First-principles data

| Compound | Symmetry | System | Method | Remark | Result | expt. |
|---|---|---|---|---|---|---|
| W2CoAl5 | P4/mmm | +1.5% uniaxial strain along [100] | MACE-MPA-0 (machine-learned potential) | - | volume per atom 14 A^3/atom | - |
| HgLiTe | Pnma, orthorhombic | - | DFT (LDA) | - | calculated Eg 0.0 eV | - |
| RbCuVN₂ | P4̄m2, tetragonal | - | PET-OMat-S (machine-learned potential) | - | volume per atom 16 A^3/atom | - |
| ordered Sn₀.₅Ge₀.₅N | Ima2, orthorhombic | +1.5% biaxial strain parallel to (001) | PW91 | - | hole effective mass (harmonic mean over directions) 0.627 m₀; elastic strain energy 4.189 meV per atom; average in-plane stress (tensile positive) 2.903 GPa | - |
| Ta3Nb3CN5 | Cm | +1.6% biaxial strain in the (001) plane, other dimensions held | DFT-PBEsol | - | calculated Eg 0.0 eV | - |
| tetragonal SrRuO₃ | I4/mcm, tetragonal | +0.75% biaxial strain parallel to (001) | DFT-PBEsol | - | volume per atom 12 A^3/atom | unstrained SrRuO3 (Pnma): volume = 12.08 Å³/atom (diffraction) |
| ordered Cd₀.₂₅Zn₀.₇₅ | Pmm2, orthorhombic | +1.6% [010] uniaxial strain | DFT-PBEsol | doubtful: it relaxed to a cell whose proportions differ from the given one's by over 8% | volume per atom 15 A^3/atom | - |
| HfAsI | P3m1 | - | WC | - | average electron effective mass 0.46 m₀ | - |
| NaNbO₃ | Amm2, orthorhombic | - | DFT-PBEsol | - | lowest optical-branch frequency at the BZ center (negative for an imaginary mode) 54.13 cm-1 | - |
| NaMgSb | P4/nmm, tetragonal | - | DFT-PBE | - | calculated Eg 1.0 eV | - |
| Hf₃WO₈ | Amm2, orthorhombic | - | PW91 | doubtful: it includes the strain energy of another functional's geometry | heat of formation -2.9 eV/atom | - |
| orthorhombic tridymite (SiO2) | C2221 | -2.4% biaxial strain in the (001) plane | PBE+D3(BJ) | - | volume per atom 13 A^3/atom | unstrained SiO2 (C2221): volume = 15.08 Å³/atom (diffraction) |